At the PBE level, Nb3Mo3Al2 (R32, #155) (biaxially strained by +2% in the (0001) plane) shows an average volume per atom of 16.9 Å3/atom. At the PBEsol level, MnFeCoNi5 (Pmm2, #25) shows an electronic density of states near the Fermi level (within about 0.2 eV) of 0.785 states/eV per atom, a spin polarisation near the Fermi level of -23.32 % and a largest on-site spin moment of 3.025 μ_B. At the MACE-MPA-0 (machine-learned potential) level, InCuO (P2/c) (remark: doubtful: it relaxed to a cell whose proportions differ from the given one's by over 8%) shows an average volume per atom of 18.4 Å3/atom. According to HSE06@PBE, Sn2GeSiO8 (P2/m, #10) ((001) plane strained biaxially by +2.25%, remaining dimensions unchanged) has a calculated E_g of 2.33 eV. According to PBE, GaAl (P-3m1, #164) (biaxially strained by +3.6% in the (0001) plane) (remark: doubtful) has a strain energy of 13.08 meV per atom. At the vdW-DF-C09 level, Ge2V2Te5 (P3m1, #156) shows a net spin moment of 0.49 μB/atom. At the PBEsol level, bct Sn (I4/mmm, #139) shows a C13 of 52.02 GPa, a C33 of 81.45 GPa, a C44 of 13.25 GPa, a polycrystalline Poisson's ratio ν (Hill average) of 0.386, a longitudinal sound velocity v_l (polycrystalline) of 3.129 km/s and a polycrystalline shear wave velocity of 1.349 km/s. As measured, Sn (I41/amd) has a longitudinal speed of sound of 3.43 km/s and a transverse speed of sound of 1670 m/s (298 K, rolled). As measured, Sn (tetragonal, I41/amd) has a Poisson's ratio of 0.33 (298 K). According to PBEsol, LaYAl2O6 (P3m1, #156) (remark: doubtful) has a directionally averaged hole effective mass (harmonic mean) of 1.736 m0. According to PBEsol, YInN2 (Pmmn, #59) has a relative energy vs. Cmmm ordering of -18.38 meV per atom. According to PBE, Mo3Al (Fm-3m, #225) has a calculated E_g of 0.00 eV. As measured, Mo3Al (Pm-3n) has a band gap of 0 eV (a metal, no gap). According to PET-OMat-S (machine-learned potential), SnSiGeO6 (P1) (-3% biaxial strain in the (001) plane) has an average volume per atom of 14.5 Å3/atom. According to PBE, TaMnPb2Si2 (C2/m, #12) has a net spin moment of 0.56 μB/atom. At the PBEsol level, CrH2 (Fm-3m) (remark: not the ground state) shows an electronic density of states near the Fermi level (within about 0.2 eV) of 0.627 states/eV per atom, a Fermi-surface average of v_F of 3.262 10⁵ m/s, a spin polarisation near the Fermi level of 0.27 % and a largest on-site spin moment of 0.561 μ_B. According to PBEsol, a sheet of GaN has a valence band maximum below the vacuum level of 5.39 eV. At the PBEsol+D3(BJ) level, α-SnO (P4/nmm, #129) shows a lowest optical phonon frequency at Γ (imaginary shown as negative) of 118.0 cm-1. According to PBE, CdHgSTe (P4/mmm, #123) has an electronic density of states near the Fermi level (within about 0.2 eV) of 0.295 states/eV per atom and a Fermi-surface average of v_F of 6.962 10⁵ m/s. According to PBE, W4CoP (P4/mcc, #124) has an average volume per atom of 14.2 Å3/atom. According to RPBE+D3, CuPt-ordered InGaP2 has a calculated E_g of 0.69 eV. In the lab, it shows a band gap of 1.8 eV (CuPt-ordered, 298 K, approximate, spontaneously ordered sample). According to r2SCAN, HgMgSe2 (P63mc, #186) has a calculated E_g of 0.75 eV. According to PBE, TiVO4 (P21/c, #14) (uniaxially strained by -2.4% along [100]) has an electronic density of states near the Fermi level (within about 0.4 eV) of 0.422 states/eV per atom, a spin polarisation near the Fermi level of 89.77 %, a largest on-site spin moment of 0.939 μ_B, a strain energy of 3.845 meV per atom and a uniaxial stress (tension positive) of -4.722 GPa. According to vdW-DF, TiMoSe2Te2 (P-6m2, #187) (biaxially strained by -1.6% in the (0001) plane) has an electronic density of states near the Fermi level (within about 0.2 eV) of 0.602 states/eV per atom. At the EAM (force field) level, FePtNi2 (Pmma) shows a K_0 of 182 GPa. According to PBE, KFe2S6 (Fd-3m) (at 8 GPa) (remark: not the ground state) has a net spin moment of 0.29 μB/atom. According to WC, Sr3Hf2SnO9 (P-3m1, #164) (biaxially strained by -1.6% in the (0001) plane) has an average electron effective mass of 0.41 m0. At the MACE-MPA-0 (machine-learned potential) level, YIn2Ga9N12 (P1, #1) (biaxially strained by -1.5% in the (010) plane) shows a strain energy of 4.805 meV per atom and an avg. in-plane stress (+ = tension) of -4.091 GPa. According to PBE, FeO (C2/m, #12) has an average volume per atom of 10.1 Å3/atom. Measurements on FeO (R-3m) find a volume of 10.05 Å³/atom (10 K, diffraction). At the LAK level, KFeHf2O6 (Amm2, #38) (remark: not the ground state) shows a calculated E_g of 1.25 eV. At the r2SCAN level, CaCo2Si2O8 (P1, #1) shows a largest on-site spin moment of 3.020 μ_B. At the PBE level, Zn5Se4Te (I-4m2, #119) (biaxially strained by -2% in the (100) plane) shows a calculated E_g of 0.89 eV. At the PBE+D3(BJ) level, AuGaBr4 (Cmmm, #65) (remark: doubtful) shows a ρ_calc of 5.817 g cm⁻³. At the PET-MAD-S 1.6 (machine-learned potential) level, Sn2Ge3SiN8 (Pm) (+1% biaxial strain in the (001) plane) shows an average volume per atom of 13.4 Å3/atom. At the PBEsol level, Ni3Cu3Sn2 (Pm, #6) (under 5 GPa pressure) shows an average volume per atom of 12.7 Å3/atom.